Calculated properties

[GFN1-xTB (tight binding)] ordered MoS1.5Se0.5 (P3m1), neutral point defect v_{S} (site 2 of 3), 24-atom simulation cell (remark: doubtful: it relaxed to a cell whose proportions differ from the given one's by over 8%): calculated largest eigenvalue gap in the neighborhood of the Fermi level = 0.478 eV, calculated energy gap between occupied and unoccupied states = 0.478 eV; vs lab value: MoS1.5Se0.5 (alloy, P63/mmc): optical gap = 1.79 eV (1 layer, photoluminescence)
[DFT (PBE)] MgCd3Zn2S6 (P3m1), neutral point defect v_{Zn} (site 2 of 2), 36-atom simulation cell (remark: doubtful: the moment doesn't fit the electron count, so bands are partly filled on this k-mesh): calculated largest eigenvalue gap in the neighborhood of the Fermi level = 1.364 eV, calculated energy gap between occupied and unoccupied states = 0.000 eV
[PBEsol+D3(BJ)] In3GaTeSe3 (P3m1): calculated largest eigenvalue gap in the neighborhood of the Fermi level = 0.274 eV, calculated energy gap between occupied and unoccupied states = 0.274 eV
[HSE06 hybrid DFT] TaNbO5 (Pm): calculated largest eigenvalue gap in the neighborhood of the Fermi level = 3.103 eV, calculated energy gap between occupied and unoccupied states = 3.103 eV
[SCAN] MgHgZn3S5 (Cm), neutral point defect v_{Zn} (site 2 of 3), 30-atom simulation cell (remark: doubtful: the moment doesn't fit the electron count, so bands are partly filled on this k-mesh): calculated largest eigenvalue gap in the neighborhood of the Fermi level = 1.409 eV, calculated energy gap between occupied and unoccupied states = 0.000 eV
[DFT (PBEsol)] ordered Si2.5Ge0.5N4 (Pm), point defect C_{N} (site 1 of 8), on 1 of 16 sublattice sites: calculated largest eigenvalue gap in the neighborhood of the Fermi level = 2.132 eV, calculated energy gap between occupied and unoccupied states = 0.298 eV
[rVV10] ordered MoSe0.5Te1.5 (P3m1): calculated largest eigenvalue gap in the neighborhood of the Fermi level = 0.268 eV, calculated energy gap between occupied and unoccupied states = 0.268 eV
[B3LYP] copper chromium disulfide (R3m), neutral point defect S_{Cu}, biaxial ε_∥ = +3% on (0001), 28 atoms/cell: calculated largest eigenvalue gap in the neighborhood of the Fermi level = 1.285 eV, calculated energy gap between occupied and unoccupied states = 1.285 eV, net spin magnetic moment per cell = 20 Bohr magnetons, largest local spin magnetic moment μ_spin = 3.048 Bohr magnetons; vs lab value: CuCrS2 (R3m): band gap = 0.83 eV (nanostructure, UV-vis-NIR absorption)